MoNb2O8 in Cmm2, orthorhombic by r²SCAN => volume per atom 14 Å^3/atom
RaAs2O6 in P-31m, trigonal by r²SCAN => volume per atom 14 Å^3/atom
Sn2GaLu in P4/nmm, tetragonal by r²SCAN => volume per atom 23 Å^3/atom
CdSnBi2 in Fm-3m, at 1.5 GPa by r²SCAN => volume per atom 28 Å^3/atom
hexagonal TaB2 by r2SCAN+rVV10 => volume per atom 9 Å^3/atom; vs measured: volume 8.98 Å³/atom (diffraction)
C6H7NO3 in P21/m, monoclinic, P = 3 GPa by r2SCAN+D3(BJ) => volume per atom 8 Å^3/atom; vs measured: C6H7NO3 (P21/m) at ambient pressure: volume 9.54 Å³/atom (200 K, diffraction)
Bi2PS in R-3m by PBEsol => volume per atom 24 Å^3/atom
La2Ni2SnSiC2 in P4mm by r²SCAN => volume per atom 18 Å^3/atom